- tetragonal ZnSc2SiO6 in #87: PET-MAD-S 1.6 (machine-learned potential) cell volume per atom 9.7 Å3/atom
- tetragonal AgSe3 in #123: DFT (LDA) cell volume per atom 20.7 Å3/atom
- ScBi2GaO6 in R-3, -2% biaxial strain in the (0001) plane: DFT-PBEsol cell volume per atom 12.2 Å3/atom
- monoclinic C5Si7 in #8: DFT-PBEsol cell volume per atom 12.4 Å3/atom
- ilmenite-type zinc metagermanate in #148, under 4.5 GPa: MACE-MPA-0 (machine-learned potential) cell volume per atom 10.1 Å3/atom
- w-boron nitride in #186, -1% [0001] uniaxial strain: DFT-PBEsol cell volume per atom 5.8 Å3/atom; vs experiment: unstrained BN (F-43m): volume = 5.91 Å³/atom (diffraction)
- cubic antiperovskite Ca3PbO: PBE+D3 cell volume per atom 22.6 Å3/atom; vs experiment: volume = 22.77 Å³/atom (diffraction)
- triclinic Ge4SSeTe2 in #1: DFT (LDA) cell volume per atom 22.8 Å3/atom
- trigonal Al3PAsSb in #156: DFT (LDA) cell volume per atom 23.4 Å3/atom
- tetragonal KLaSn2O6 in #123, under biaxial strain of +0.5% in the (110) plane: DFT (LDA) cell volume per atom 13.1 Å3/atom
- AuIn8Sb in C222: DFT-PBEsol cell volume per atom 26.1 Å3/atom
- monoclinic Sr2ZrRuO6 in #12, -1.5% [100] uniaxial strain: MACE-MPA-0 (machine-learned potential) cell volume per atom 13.4 Å3/atom
- orthorhombic HfZr2TiO8 in #25, under 2.5 GPa: DFT (LDA) cell volume per atom 10.2 Å3/atom
- rhombohedral Al2AsSb in #160: PET-OMat-S (machine-learned potential) cell volume per atom 26.8 Å3/atom
- rhombohedral As2PI in #166, under 4.5 GPa: PET-OMat-S (machine-learned potential) cell volume per atom 21.7 Å3/atom
- Fe2MnPd3Ni2 in Pmmm: DFT (LDA) (remark: not the ground state) cell volume per atom 12.0 Å3/atom